DFT results

akimotoite (MgSiO3) (R-3), +1.5% uniaxial strain along [0001] by DFT-PBEsol -> volume per atom 8.9 Å³ per atom [expt.: unstrained MgSiO3 (R-3): volume 8.75 Å³/atom (diffraction)]
La1 O8 V2 Y1 (No. 119) by DFT (LDA) (remark: doubtful) -> hole effective mass (harmonic mean over directions) 1.434 m_0
Pt2 Ta1 (No. 71), +2.4% [100]/[010] shear strain by PET-MAD-S 1.6 (machine-learned potential) -> total energy per atom referenced to zero strain 3.779 meV/atom, stress in shear 3.121 GPa
Ga2 Ir1 (No. 71) by r2SCAN+SOC -> volume per atom 14.3 Å³ per atom [expt.: Ga2 Ir1 (Cmcm): volume 15.32 Å³/atom (diffraction)]
Cr1 Ni8 V1 (No. 83), -1.2% biaxial strain parallel to (001) by DFT-r2SCAN -> volume per atom 10.5 Å³ per atom
Ag4 Ti3 (No. 139) by PBEsol+SOC -> total magnetic moment per atom 0.09 μB per atom
As1 O3 Y1 (No. 160), in the InAsO₃ lattice by DD-PBE0 -> computed lowest direct band-gap energy E_dir 6.791 eV
Ta1 W5 (No. 65), uniaxially strained by -3.6% along [001] by vdW-DF3-opt2 -> volume per atom 15.9 Å³ per atom